L21 Ru₂TiGe | r2SCAN | density: 9.73 g/cm³ | energy above competing phases: -208 meV/atom | cohesive energy: 6.05 eV/atom
IrSbSe₄ (C2/m) | vdW-DF-cx | volume: 23.0 Å³ per atom
monoclinic NaSbS₂ (C2/c) | the RPA on the volume (on PBEsol's orbitals) | volume by the RPA: 23.61 Å³ per atom; vs experimental value: NaSbS2 (P-1): volume 23.95 Å³/atom (diffraction)
CaBeAsF (P4/nmm) | diffusion Monte Carlo on cohesion (with LDA's fixed nodes, against r2SCAN) | correction by diffusion Monte Carlo to the cohesive energy: -0.20 eV per atom
Fe₅Ga₂Si (C2/m) | r2SCAN | formation energy: -0.06 eV per atom
BaCu₂O₂ (I4₁/amd) | r2SCAN | volume: 16.5 Å³ per atom; vs experimental value: volume 16.48 Å³/atom (diffraction)
BaAl₂H₈ (R-3m) | r2SCAN | formation energy: -0.27 eV per atom
(151)-oriented Zr₂ZnIn₃ surface (Cmmm) | r2SCAN | work function: 4.06 eV